Benchmark for ThCr2Si2-type SrCo2Si2 (I4/mmm)

### Lattice constant a
| source | value | notes |
|---|---|---|
| DFT (PBEsol) | 3.899 Å | calculated |
| DFT (r2SCAN) | 3.904 Å | calculated |
| experiment | 3.974 Å | powder X-ray diffraction |

### Lattice constant c
| source | value | notes |
|---|---|---|
| DFT (r2SCAN) | 10.86 Å | calculated |
| DFT (PBEsol) | 10.48 Å | calculated |
| experiment | 10.395 Å | powder X-ray diffraction |